| Formula | Space group | Case | Method | Remark | Result | observed |
|---|---|---|---|---|---|---|
| BrI | P63/mmc | - | r²SCAN+D3(BJ) | - | density of states within about 0.2 eV of the Fermi level 1.140 states/eV per atom; mean Fermi velocity 1.604 10⁵ m/s; energy relative to the Cmcm structure 452.5 meV/atom | - |
| Tl2CdZnF6 | Fm-3m | - | DFT (PBEsol) | without LO-TO splitting | highest zone-center phonon 492 cm-1 | - |
| CoCu | Pmma, orthorhombic | at 20 gigapascals | PBEsol+SOC | - | magnetic moment 0.78 μB/atom | - |
| ordered MgS0.25Se0.25Te0.5 | C2/m, monoclinic | - | r2SCAN meta-GGA | - | density 4.274 g/cm³; mean distance to the nearest neighbour 2.758 Å; lattice constant a 13.26 Å; lattice constant b 3.990 Å; lattice constant c 6.913 Å; β of the conventional cell 100.1 ° | - |
| V3B4 | Immm | +1.5% shear strain between [001] and [010] | PET-MAD-S 1.6 (machine-learned potential) | - | energy relative to the unstrained cell 1.290 meV/atom; shear stress 3.355 GPa | - |
| Cs2Li4UO6 | P-3m1, trigonal | - | PBEsol+U+D3(BJ) | - | hole mass (harmonic mean over directions) 1.337 m_e | - |
| InGaB2P4 | C2 | C2 order | DFT (PBEsol) | doubtful: the gap is so narrow that the bands may be crossed or inverted | calculated band gap 0.05 eV | - |
| Ti4Co2AgIn4 | P2/m, monoclinic | - | BEEF-vdW | - | density of states within about 0.4 eV of the Fermi level 0.775 states/eV per atom | - |
| CsScSSe | R3m, rhombohedral | - | HSE06 hybrid DFT | - | calculated smallest direct gap 3.141 eV; shear modulus (Hill average) 27.99 GPa; Young's modulus (Hill average) 69.63 GPa; elastic constant C11 83.36 GPa; elastic constant C12 24.54 GPa; elastic constant C13 23.93 GPa | - |
| NbTiMoS6 | P3m1, trigonal | +2% (0001) biaxial strain | r²SCAN+D3(BJ) | - | volume 19.3 Å³/atom | - |
| SiPb | I-4m2, tetragonal | - | AM05 | - | density of states within about 0.2 eV of the Fermi level 0.467 states/eV per atom; mean Fermi velocity 12.19 10⁵ m/s | - |
| MnIr2Al3 | P4/mmm | -2.4% biaxial strain in the (110) plane | vdW-DF-cx | - | calculated band gap 0.00 eV | - |
| Co3Al4 | I4/mmm | +0.75% biaxial strain in the (001) plane | DFT (PBEsol) | - | energy relative to the unstrained cell 0.805 meV/atom; mean in-plane stress, positive in tension 1.466 GPa | - |
| Sr2RhZn | P21/m, monoclinic | - | DFT-LDA | doubtful: it includes the strain energy of another functional's geometry | formation energy -0.26 eV/atom | - |
| Ga2AlAs3 | Cmc21, orthorhombic | -1.5% strain applied along the [100] axis | MACE-MPA-0+D3(BJ) (machine-learned potential) | - | energy relative to the unstrained cell 1.517 meV/atom; uniaxial stress, positive in tension -1.413 GPa | - |
| HfSn4S4Se6 | P3m1, trigonal | - | rev-vdW-DF2 | - | volume 24.8 Å³/atom | - |
| FePdPtAu5 | Pmm2 | - | HSE06 hybrid DFT | not the ground state | formation energy -0.09 eV/atom | - |
| ordered Mg0.25Cd0.5Zn0.25Te | R3m, rhombohedral | - | HSE06 hybrid DFT | - | calculated band gap 1.74 eV | - |
| GaBNP | C2/m, monoclinic | - | r2SCAN meta-GGA | doubtful: it includes the strain energy of another functional's geometry | formation energy -0.37 eV/atom | - |
| SnSe (tin selenide) | P21/m, monoclinic | -3% strain along [100], no Poisson relaxation | HISS+SOC | - | calculated band gap 0.72 eV | unstrained SnSe (orthorhombic (GeS-type, Pnma)): band gap = 0.99 eV (single crystal, 20 K, x-polarised optical absorption) |
| MoCo6Ti5 | Cmmm, orthorhombic | - | PET-OMat-S (machine-learned potential) | - | volume 13.3 Å³/atom | - |
| Ti6ZnSn | P4/mmm | +1.5% biaxial strain in the (001) plane | r2SCAN meta-GGA | - | lattice constant a 5.866 Å; lattice constant c 3.998 Å; density 5.689 g/cm³; mean distance to the nearest neighbour 2.858 Å; shortest distance from Ti to its first shell of neighbours 2.835 Å; longest distance from Ti to its first shell of neighbours 3.023 Å | - |
| C10H8N6 | P21/c, monoclinic | - | r²SCAN+D4 | - | electron effective mass 3.21 m_e | - |
| Mo2S2SeTe | P3m1 | -3% biaxial strain in the (0001) plane | rev-vdW-DF2 | - | volume 19.2 Å³/atom | - |
| Mn3Fe3Co2Ni2 | P4mm, tetragonal | - | mBEEF | doubtful: it includes the strain energy of another functional's geometry | formation energy 0.18 eV/atom | - |
| Sc2GeTe | I-42d, tetragonal | - | PET-OMat-S (machine-learned potential) | - | elastic constant C44 4.91 GPa; Poisson's ratio (Hill average) 0.446 | - |
| Zn2AlPN4 | I-4 | - | HSE06 hybrid DFT | - | volume 10.4 Å³/atom | - |
| Rb2NbCl6 | Fm-3m, cubic | - | DFT (PBEsol) | - | Poisson's ratio (Hill average) 0.274; longitudinal speed of sound in a polycrystal 2.727 km/s; transverse speed of sound in a polycrystal 1.521 km/s; elastic Debye temperature 167.6 K | - |
| Li2SrGeSe4 | I-42m, tetragonal | at 1.5 gigapascals | r2SCAN meta-GGA | - | hole mass (harmonic mean over directions) 0.627 m_e; median energy of the optical transitions 5.969 eV | - |
| B2PN | Amm2, orthorhombic | - | rev-vdW-DF2 | - | extinction coefficient at 193 nm 1.047 | - |
| NpSi2 (neptunium disilicide) | C2/c, monoclinic | +3% (001) biaxial strain | DFT (PBEsol) | - | volume 18.3 Å³/atom | - |
| Pb3S2Te | P-3m1 | P3m1 order with 33% unlike pairs | mBEEF | doubtful: it includes the strain energy of another functional's geometry | energy relative to the P-3m1 order with 33% unlike pairs -0.110 meV/atom | - |